Computed values

Calculations on AlIPo (#14) with r2SCAN+rVV10 yield a calculated least direct gap of 2.55 eV and a calculated band gap with spin-orbit coupling of 1.94 eV.
Calculations on (C<sub>6</sub>H<sub>8</sub>N<sub>2</sub>)(C<sub>6</sub>I<sub>2</sub>F<sub>4</sub>) (#2) with HSE yield a calculated least direct gap of 3.93 eV, a calculated band gap with spin-orbit coupling of 3.83 eV and a calculated least direct gap with spin-orbit coupling of 3.86 eV.
Experimentally, Al2O5Si (Pnma) has a band gap of 9.1 eV (single crystal, XPS valence edge plus core-level electron energy loss onset). With GW (G₀W₀@r2SCAN), we obtain for sillimanite (Al<sub>2</sub>O<sub>5</sub>Si) a calculated least direct gap of 8.91 eV, a quasiparticle weight at valence top of 0.81 and a quasiparticle weight at conduction bottom of 0.87.
Calculations on BrCl<sub>2</sub>Y (#12) with HSE yield a calculated least direct gap of 5.53 eV and a calculated band gap with spin-orbit coupling of 5.25 eV.
Calculations on Cl<sub>5</sub>K<sub>3</sub>Mg (#140) with HSE yield a calculated least direct gap of 5.95 eV and a calculated band gap with spin-orbit coupling of 5.80 eV.
With HSE, we obtain for Na<sub>4</sub>CmO<sub>4</sub> (#12) a calculated least direct gap of 1.84 eV and a calculated band gap with spin-orbit coupling of 1.79 eV.
With HSE, we obtain for tetragonal UBr4F (I4/m) a calculated least direct gap of 2.78 eV.
With HSE, we obtain for AlBr<sub>4</sub>H (#15) a calculated least direct gap of 4.98 eV and a calculated band gap with spin-orbit coupling of 4.91 eV.
With r2SCAN+rVV10, we obtain for C26H42Cl4N4O (P1) a calculated least direct gap of 3.13 eV.
Calculations on LiO<sub>8</sub>Sb<sub>3</sub> (#14) with HSE yield a calculated least direct gap of 3.04 eV, a calculated band gap with spin-orbit coupling of 3.05 eV and a calculated least direct gap with spin-orbit coupling of 3.05 eV.
With HSE, we obtain for NaThCoH6 (F-43m) a calculated least direct gap of 2.15 eV and a calculated band gap with spin-orbit coupling of 1.98 eV.
Calculations on K2GeO2S (C2/m) with HSE yield a calculated least direct gap of 4.30 eV and a calculated band gap with spin-orbit coupling of 4.28 eV.